| Formula | Symmetry | System | Theory | Result | measured |
|---|---|---|---|---|---|
| Rh-Co compound RhCo3 | Pmm2 | -1.5% axial strain in the [001] direction | DFT-PBE | lattice constant a 2.613 Å; unit cell dimension b 4.134 Å; length of lattice vector c 4.362 Å; mass density 9.856 g/cm^3; mean nearest-neighbour (NN) spacing 2.505 Å; shortest center-to-vertex distance in the Co coordination polyhedron 2.478 Å | - |
| VSnS4 (vanadium tin sulfide) | Cmmm | - | DFT-PBEsol | lattice constant a 8.046 Å; unit cell dimension b 8.066 Å; length of lattice vector c 3.735 Å; mass density 4.082 g/cm^3; mean nearest-neighbour (NN) spacing 2.378 Å | - |
| HfZr3O8 | P-4m2 | +1% biaxial strain in the (001) plane | DFT-PBEsol | lattice constant a 3.614 Å; length of lattice vector c 10.29 Å; mass density 7.170 g/cm^3; mean nearest-neighbour (NN) spacing 2.081 Å; shortest center-to-vertex distance in the O coordination polyhedron 2.074 Å; first-shell O bond distance (max.) 2.084 Å | - |
| GdZnTl | P63/mmc | - | DFT-PBEsol | lattice constant a 4.678 Å; length of lattice vector c 7.142 Å; mass density 10.48 g/cm^3; mean nearest-neighbour (NN) spacing 2.880 Å; shortest center-to-vertex distance in the Tl coordination polyhedron 2.701 Å; first-shell Tl bond distance (max.) 2.701 Å | - |
| Mo2CrN3 | Cmc21 | -1.2% biaxial strain in the (001) plane | DFT-PBEsol | lattice constant a 2.751 Å; unit cell dimension b 14.34 Å; length of lattice vector c 5.504 Å; mass density 8.743 g/cm^3; mean nearest-neighbour (NN) spacing 2.062 Å; shortest center-to-vertex distance in the Mo coordination polyhedron 2.081 Å | - |
| WPtS4 | P-6m2 | +2% biaxial strain in the (0001) plane | PBE+D3(BJ) | lattice constant a 3.310 Å; length of lattice vector c 11.71 Å; mass density 7.576 g/cm^3; mean nearest-neighbour (NN) spacing 2.430 Å; shortest center-to-vertex distance in the W coordination polyhedron 2.444 Å; first-shell W bond distance (max.) 2.444 Å | - |
| AlB3N2P2 | P3m1 | (0001) biaxial strain, ε = +2.4% | r²SCAN+D3(BJ) | lattice constant a 2.666 Å; length of lattice vector c 14.75 Å; mass density 2.731 g/cm^3; mean nearest-neighbour (NN) spacing 1.861 Å; shortest center-to-vertex distance in the P coordination polyhedron 2.012 Å; first-shell P bond distance (max.) 2.038 Å | - |
| HfRhGe | P-62m | - | DFT-r2SCAN | lattice constant a 6.570 Å; length of lattice vector c 3.913 Å; mass density 12.06 g/cm^3; mean nearest-neighbour (NN) spacing 2.603 Å | a = 6.591, c = 3.882 Å (X-ray powder diffraction) |
| PdTe2 | P-3m1 | - | DFT-PBEsol | lattice constant a 4.039 Å; length of lattice vector c 5.074 Å; mass density 8.377 g/cm^3; mean nearest-neighbour (NN) spacing 2.697 Å | a = 4.037, c = 5.13 Å (X-ray diffraction), density 8.3 g/cm³ (Cd(OH)2 (C6) type, single crystal, X-ray density) |
| ZrNb5 | P2/m | - | DFT-PBE | lattice constant a 2.936 Å; unit cell dimension b 4.668 Å; length of lattice vector c 8.225 Å; mass density 8.187 g/cm^3; mean nearest-neighbour (NN) spacing 2.838 Å; lattice angle β of the conventional cell 90.50 degrees | - |
| 6H-SiC | - | (0001) biaxial strain, ε = -1.6% | DFT-PBE | lattice constant a 3.050 Å; length of lattice vector c 15.26 Å; mass density 3.249 g/cm^3; mean nearest-neighbour (NN) spacing 1.875 Å; shortest center-to-vertex distance in the C coordination polyhedron 1.875 Å; first-shell C bond distance (max.) 1.902 Å | SiC (6H, P63mc): density 3.22 g/cm³ (ceramic, commercial pressure-densified, proprietary additives); unstrained SiC (α, 6H, P63mc): a = 3.073, c = 15.07 Å |
| Si2CGe | R3m | +1.5% uniaxial strain along [0001] | DFT-PBE | lattice constant a 3.405 Å; length of lattice vector c 18.26 Å; mass density 3.827 g/cm^3; mean nearest-neighbour (NN) spacing 2.047 Å; shortest center-to-vertex distance in the Ge coordination polyhedron 2.303 Å; first-shell Ge bond distance (max.) 2.419 Å | - |
| SrRuO3 | I4/mcm | +0.5% biaxial strain in the (001) plane | DFT-PBEsol | lattice constant a 5.509 Å; length of lattice vector c 7.872 Å; mass density 6.581 g/cm^3; mean nearest-neighbour (NN) spacing 2.085 Å; shortest center-to-vertex distance in the O coordination polyhedron 1.968 Å; first-shell O bond distance (max.) 1.980 Å | unstrained SrRuO3 (orthorhombic, Pnma): density 6.484 g/cm³ |
| Mn-Co-Cu-Al compound Mn3CoCu2Al6 | P4/mmm | P = 10 GPa | DFT-PBEsol | lattice constant a 2.776 Å; length of lattice vector c 18.32 Å; mass density 6.029 g/cm^3; mean nearest-neighbour (NN) spacing 2.474 Å; shortest center-to-vertex distance in the Al coordination polyhedron 2.409 Å; first-shell Al bond distance (max.) 2.793 Å | - |
| alpha-SnS | Pnma | +1% uniaxial strain along [001] | rev-vdW-DF2 | lattice constant a 11.32 Å; unit cell dimension b 4.011 Å; length of lattice vector c 4.359 Å; mass density 5.060 g/cm^3; mean nearest-neighbour (NN) spacing 2.652 Å; shortest center-to-vertex distance in the S coordination polyhedron 2.652 Å | SnS (Pnma): a = 11.19, b = 3.98, c = 4.33 Å (295 K, synchrotron powder XRD, on the paper's own axes); unstrained SnS (orthorhombic, Pnma): density 5.22 g/cm³ (298 K) |
| zinc-blende HgSe | F-43m | +1.2% biaxial strain in the (111) plane | DFT-r2SCAN | lattice constant a 6.211 Å; mass density 7.754 g/cm^3; mean nearest-neighbour (NN) spacing 2.686 Å; shortest center-to-vertex distance in the Hg coordination polyhedron 2.686 Å; first-shell Hg bond distance (max.) 2.691 Å; relative change in the (111) interplanar spacing -1.104 % | unstrained HgSe (F-43m): a = 6.08 Å, density 8.25 g/cm³ (300 K) |